DFT results

Crystal  Symmetry  System  measured  Functional  Result
monoclinic ordered Cd₀.₂₅Zn₀.₇₅Se  Cm, no. 8  at 12 GPa  -  PBE  cell length a 14.57 Å; lattice constant b 3.890 Å; unit-cell parameter c 6.758 Å; density ρ 6.063 g/cm³; mean nearest-neighbour (NN) spacing 2.382 Å; ⟨d⟩ from the Se site to its 4 NNs 2.410 Å
orthorhombic ordered Cd₀.₅Zn₀.₅F₂  Cmmm, no. 65  -  -  LDA  cell length a 6.857 Å; lattice constant b 6.889 Å; unit-cell parameter c 3.261 Å; density ρ 5.472 g/cm³; mean nearest-neighbour (NN) spacing 2.031 Å
Ta2CrC3  Immm  +2% biaxial strain in the (001) plane  -  PBEsol  cell length a 3.159 Å; lattice constant b 4.458 Å; unit-cell parameter c 9.030 Å; density ρ 11.75 g/cm³; mean nearest-neighbour (NN) spacing 2.160 Å; shortest Ta–neighbor distance in the first coordination shell 2.178 Å
rhombohedral InGaO₃  R3̄, no. 148  -  -  PBE  cell length a 5.305 Å; unit-cell parameter c 14.31 Å; density ρ 6.644 g/cm³; mean nearest-neighbour (NN) spacing 2.013 Å
rhombohedral Zr₅C₂N₃  R3̄m, no. 166  +1.2% biaxial strain in the (0001) plane  -  PBEsol  cell length a 3.297 Å; unit-cell parameter c 39.51 Å; density ρ 6.995 g/cm³; mean nearest-neighbour (NN) spacing 2.303 Å; shortest C–neighbor distance in the first coordination shell 2.304 Å; distance from carbon to the furthest atom in its first coordination sphere 2.315 Å
Zn2SSe  P3m1  -  -  PBEsol  cell length a 3.885 Å; unit-cell parameter c 19.09 Å; density ρ 4.827 g/cm³; mean nearest-neighbour (NN) spacing 2.363 Å; shortest S–neighbor distance in the first coordination shell 2.316 Å; distance from sulfur to the furthest atom in its first coordination sphere 2.358 Å
tetragonal Gd₂Ag₂In  P4/mbm, no. 127  -  -  PBE+U  cell length a 7.902 Å; unit-cell parameter c 4.010 Å
trigonal EuSiCO  P3m1, no. 156  -  -  LDA  cell length a 3.631 Å; unit-cell parameter c 5.376 Å; density ρ 5.627 g/cm³; mean nearest-neighbour (NN) spacing 1.972 Å
LiSi2N3  Cmc21  -  a = 9.213, b = 5.298, c = 4.78 Å (293 K, powder XRD, on the paper's own axes)  PBEsol  cell length a 9.230 Å; lattice constant b 5.293 Å; unit-cell parameter c 4.782 Å; density ρ 2.989 g/cm³; mean nearest-neighbour (NN) spacing 1.773 Å
trigonal TiSi₇C₈  P3m1, no. 156  -3% biaxial strain in the (0001) plane  -  LDA  cell length a 2.991 Å; unit-cell parameter c 20.55 Å; density ρ 3.552 g/cm³; mean nearest-neighbour (NN) spacing 1.849 Å; shortest Ti–neighbor distance in the first coordination shell 1.942 Å; distance from titanium to the furthest atom in its first coordination sphere 2.041 Å
beta-PbO2  P42/mnm  -  a = 4.93, c = 3.37 Å (rutile), density 9375 kg/m³ (tetragonal, 293 K)  r2SCAN  cell length a 4.994 Å; unit-cell parameter c 3.412 Å; density ρ 9.334 g/cm³; mean nearest-neighbour (NN) spacing 2.170 Å
tetragonal LuNi₂B₂C  I4/mmm, no. 139  +1.5% uniaxial strain along [110]  unstrained LuNi2B2C (I4/mmm): a = 3.472 Å (298 K)  PBEsol  cell length a 3.455 Å; unit-cell parameter c 10.40 Å; density ρ 8.719 g/cm³; mean nearest-neighbour (NN) spacing 1.834 Å; shortest Lu–neighbor distance in the first coordination shell 2.424 Å; distance from lutetium to the furthest atom in its first coordination sphere 2.463 Å
trigonal ordered ZrS₁.₅Se₀.₅  P3m1, no. 156  at 1 GPa  -  PBE+D3(BJ)  cell length a 3.646 Å; unit-cell parameter c 11.56 Å; density ρ 4.462 g/cm³; mean nearest-neighbour (NN) spacing 2.571 Å; ⟨d⟩ from the Zr site to its 6 NNs 2.583 Å
baddeleyite-type TiO2  P21/c  -0.5% biaxial strain in the (010) plane  unstrained TiO2 (akaogiite, P21/c): density 4.72 g/cm³  PBEsol  cell length a 4.763 Å; lattice constant b 4.890 Å; unit-cell parameter c 4.980 Å; density ρ 4.645 g/cm³; mean nearest-neighbour (NN) spacing 1.921 Å; shortest Ti–neighbor distance in the first coordination shell 1.880 Å
NbH  I4/mmm  -0.75% biaxial strain in the (001) plane  unstrained NbH (phase not stated): density 7.6 g/cm³  r2SCAN  cell length a 3.184 Å; unit-cell parameter c 3.942 Å; density ρ 7.808 g/cm³; mean nearest-neighbour (NN) spacing 1.971 Å; shortest H–neighbor distance in the first coordination shell 1.971 Å; distance from hydrogen to the furthest atom in its first coordination sphere 1.971 Å
rhombohedral NiZn₂MoO₆  R3, no. 146  -  -  PBE+U  cell length a 5.211 Å; unit-cell parameter c 13.93 Å
tetragonal KNaPbN₂  P4̄m2, no. 115  -0.75% uniaxial strain along [110]  -  PBE  cell length a 4.087 Å; unit-cell parameter c 6.455 Å; density ρ 4.579 g/cm³; mean nearest-neighbour (NN) spacing 2.462 Å; shortest Pb–neighbor distance in the first coordination shell 2.351 Å; distance from lead to the furthest atom in its first coordination sphere 2.351 Å
cubic ordered In₀.₇₅Ga₀.₂₅P  P4̄3m, no. 215  -  -  PBE  cell length a 5.844 Å; density ρ 4.476 g/cm³; mean nearest-neighbour (NN) spacing 2.477 Å; shortest P–neighbor distance in the first coordination shell 2.421 Å; distance from phosphorus to the furthest atom in its first coordination sphere 2.569 Å
MoSe₂  -  sheet  -  r2SCAN  cell length a 3.319 Å; mean nearest-neighbour (NN) spacing 2.532 Å; thickness excluding van der Waals radii 3.311 Å; shortest Mo–neighbor distance in the first coordination shell 2.532 Å; distance from molybdenum to the furthest atom in its first coordination sphere 2.532 Å
TaWS2Se2  P3m1  at 1.5 GPa  -  PBE+D3(BJ)  cell length a 3.274 Å; unit-cell parameter c 12.17 Å; density ρ 8.627 g/cm³; mean nearest-neighbour (NN) spacing 2.473 Å; ⟨d⟩ from the W site to its 6 NNs 2.480 Å
tetragonal Na₂CaNI  P4/mmm, no. 123  -  -  PBE  cell length a 4.963 Å; unit-cell parameter c 4.737 Å; density ρ 3.231 g/cm³; mean nearest-neighbour (NN) spacing 2.626 Å; shortest I–neighbor distance in the first coordination shell 3.430 Å; distance from iodine to the furthest atom in its first coordination sphere 3.509 Å
Cs2KCrF6  Fm-3m  -  a = 9.004 Å (diffraction)  PBE+U  cell length a 9.179 Å
Ag3As  P63cm  -  -  PBEsol  cell length a 7.757 Å; unit-cell parameter c 8.161 Å; density ρ 9.336 g/cm³; mean nearest-neighbour (NN) spacing 2.677 Å; shortest As–neighbor distance in the first coordination shell 2.639 Å; distance from arsenic to the furthest atom in its first coordination sphere 3.329 Å
monoclinic ordered In₀.₅Al₀.₅N  Cm, no. 8  -0.8% biaxial strain in the (001) plane  -  PBEsol  cell length a 12.08 Å; lattice constant b 3.277 Å; unit-cell parameter c 7.967 Å; density ρ 5.547 g/cm³; mean nearest-neighbour (NN) spacing 1.952 Å; shortest Al–neighbor distance in the first coordination shell 1.851 Å
tetragonal MgSn₅O₆  P4mm, no. 99  -  -  r²SCAN+D3(BJ)  cell length a 3.820 Å; unit-cell parameter c 14.22 Å; density ρ 5.713 g/cm³; mean nearest-neighbour (NN) spacing 2.154 Å
monoclinic ordered Hf₀.₅Ti₀.₅MoO₄  Pm, no. 6  at 8 GPa  -  r2SCAN  cell length a 4.733 Å; lattice constant b 2.924 Å; unit-cell parameter c 9.521 Å; density ρ 6.884 g/cm³; mean nearest-neighbour (NN) spacing 1.949 Å; ⟨d⟩ from the Mo site to its 6 NNs 2.009 Å
tetragonal NdFe₄Ga₈  I4/mmm, no. 139  -  -  PBE  cell length a 8.807 Å; unit-cell parameter c 5.075 Å
orthorhombic Ti₂N₂S  Cmc2₁, no. 36  at 2 GPa  -  PBEsol  cell length a 11.09 Å; lattice constant b 5.790 Å; unit-cell parameter c 5.217 Å; density ρ 3.090 g/cm³; mean nearest-neighbour (NN) spacing 1.960 Å; shortest N–neighbor distance in the first coordination shell 1.881 Å
TiVO4  P21/c  +1% biaxial strain in the (001) plane  -  LDA  cell length a 5.407 Å; lattice constant b 4.573 Å; unit-cell parameter c 5.323 Å; density ρ 4.563 g/cm³; mean nearest-neighbour (NN) spacing 1.892 Å; shortest O–neighbor distance in the first coordination shell 1.885 Å
tetragonal Na₂La₂V₃O₁₀  I4/mmm, no. 139  -  -  PBE+U  cell length a 3.921 Å; unit-cell parameter c 27.56 Å
monoclinic TiGeN₂O  Cm, no. 8  -  -  r2SCAN  cell length a 5.441 Å; lattice constant b 9.919 Å; unit-cell parameter c 5.325 Å; density ρ 3.848 g/cm³; mean nearest-neighbour (NN) spacing 1.802 Å; angle between the a and c axes of the conventional cell 98.82 degrees
trigonal CdAs₂O₆  P3̄1m, no. 162  +1% biaxial strain in the (0001) plane  unstrained CdAs2O6 (PbSb2O6 type, P-31m): a = 4.83, c = 4.87 Å  PBEsol  cell length a 4.929 Å; unit-cell parameter c 4.846 Å; density ρ 5.835 g/cm³; mean nearest-neighbour (NN) spacing 1.911 Å; shortest As–neighbor distance in the first coordination shell 1.859 Å; distance from arsenic to the furthest atom in its first coordination sphere 1.859 Å